GaB2N3 (Imm2), (100) surface, 4.1 Å film
functional: DFT-r2SCAN
electron affinity χ: 4.41 eV

PdNa$_{2}$C$_{2}$ (P$\bar{3}$m1, #164), neutral antisite Pd on the Na sublattice (Pd$_{Na}$), biaxial ε$_{∥}$ = -2%, (0001) plane in the ordered lattice's basis, cell size 30 atoms
functional: DFT-r2SCAN
calculated widest DOS gap near the Fermi level E$_{F}$: 0.462 eV
calculated occupied-unoccupied gap: 0.000 eV
measured: undoped PdNa2C2 (P-3m1): smallest direct gap 2.09 eV (powder, diffuse reflectance)

Cr$_{2}$VSeSTe$_{4}$, neutral antisite vanadium on the Cr sublattice (6-fold site) in a sheet, 27-atom cell, chemical potentials of the pure elements
functional: MACE-MPA-0 (machine-learned potential)
remark: not the ground state
formation energy E$_{f}$: -0.59 eV

BiSbSeTe2, sheet
functional: DFT-HSE06
ionisation energy: 5.50 eV

Ti$_{4}$CN(100) slab (I$\bar{4}$m2, #119), 4.2 Å thick
functional: MACE-MPA-0 (machine-learned potential)
surface energy γ: 2.01 J/m2

Cu$_{3}$InO$_{2}$ (R$\bar{3}$m, #166)
functional: DFT-PBE
cell length a: 5.935 Å
c-axis lattice parameter: 9.822 Å

CuPt-ordered Ga$_{2}$PAs
functional: HSE06@PBE
calculated E$_{g}$^dir: 1.829 eV
measured: GaP0.5As0.5 (alloy, F-43m): smallest direct gap 2.04 eV (polycrystal, 1e+17 carriers per cm³, 300 K, electroreflectance)

CdMgS$_{2}$O$_{8}$ (Amm2, #38), N-on-O substitution (N$_{O}$) (site 2 of 4), 12.5% N-doped
functional: LAK
total magnetic moment per cell: 1 μ_B
maximum atom-resolved spin moment: 0.580 μ_B

(010)-oriented Sb2SSeTe surface (P2_1/m, #11), 6.1 Å thick layer
functional: DFT-PBEsol
remark: doubtful: the cell's symmetry or starting geometry may have kept it from a lower structure
surface energy γ: 0.45 J/m2

GaInS$_{2}$ (P6$_{3}$mc, #186), sheet, 1-layer-thick film
functional: PBE+D3(BJ)
remark: doubtful
electron affinity χ: 4.55 eV

GaTi$_{2}$Si(010) slab (Pmc2$_{1}$, #26), 15.3 Å thick
functional: DFT-PBEsol
work function: 4.29 eV

MoWSSe$_{3}$ (Cm, #8), sheet, 2 ML
functional: DFT (LDA)
remark: doubtful
average electron effective mass: 0.59 m₀

V$_{2}$LuYO$_{8}$ (I$\bar{4}$m2, #119)
functional: PET-MAD-S 1.6+D3(BJ) (machine-learned potential)
VRH shear modulus G: 52.42 GPa
Hill Young's modulus E$_{H}$: 139.4 GPa
elastic tensor component C$_{11}$: 251.7 GPa
elastic tensor component C$_{12}$: 53.41 GPa
elastic tensor component C$_{13}$: 80.62 GPa
elastic tensor component C$_{33}$: 306.2 GPa

WTa$_{2}$Hf$_{2}$C$_{5}$ (Imm2, #44)
functional: RPBE
remark: doubtful: it includes the strain energy of another functional's geometry
enthalpy of formation: -0.63 eV/atom

Ti$_{4}$Ge$_{3}$Si$_{5}$ (C2, #5), neutral antisite Ti on the Ge sublattice (Ti$_{Ge}$) (site 3 of 3), supercell size: 36 atoms
functional: DFT (LDA)
average DOS within approximately ±0.4 eV of the Fermi level: 0.446 states/eV per atom

CsAlS2 (Fd-3m)
functional: DFT-PBE
ρ: 2.799 g/cm³
average nearest-neighbor distance ⟨d$_{NN}$⟩: 2.715 Å
cell length a: 10.21 Å
average bond length from S to its 2 closest atoms: 2.210 Å

B4NP3 (Pmm2), neutral Li interstitial, 32-atom cell, from the pure elements
functional: DFT-PBE
formation energy E$_{f}$: 2.24 eV

AlAs2GaIn2P2 (Fmm2)
functional: DFT-r2SCAN
v$_{t}$ (polycrystal): 2.911 km/s
θ$_{D}$ from elastic constants: 333.4 K

WHfN$_{2}$ (P$\bar{6}$m2, #187), neutral interstitial B atom (B$_{i}$), 32-atom cell, chemical potentials of the pure elements
functional: AM05
remark: doubtful: it includes the strain energy of another functional's geometry
formation energy E$_{f}$: 0.91 eV

Zn$_{2}$HgCd$_{2}$S$_{5}$ (Cm, #8), Se-on-S substitution (Se$_{S}$) (site 2 of 5), 1 out of 15
functional: DFT-PBE
cell length a: 7.046 Å
unit-cell edge length b: 4.069 Å
c-axis lattice parameter: 16.95 Å
average distance from the dopant site to its 4 nearest neighbors: 2.570 Å
relative change in mean atomic volume: 0.939 %

MgCaF$_{4}$(010) slab (Cmmm, #65), 14.3 Å thick
functional: HSE06@PBE
ionisation energy: 10.11 eV

GdSb (Fm-3m), Pb substituting for Sb, 1 in 16
functional: DFT-PBEsol
remark: doubtful
total magnetic moment per cell: 111.1 μ_B

ZnHg$_{2}$STe$_{2}$(010) slab (Imm2, #44), 8.8 Å thick
functional: RPBE
ionisation energy: 4.74 eV

Ti$_{3}$HfSi$_{4}$ (Pm, #6)
functional: SCAN
average DOS within approximately ±0.4 eV of the Fermi level: 0.352 states/eV per atom